Compound, Space group, Theory, Volume [Å³/atom], measured
zinc blende FeN, "F-43m, no. 216", PBE, 9.5, volume = 9.99 Å³/atom (diffraction)
sodium magnesium lanthanum arsenide (NaMg4LaAs4), "P2/m, no. 10", PBEsol, 23.7, -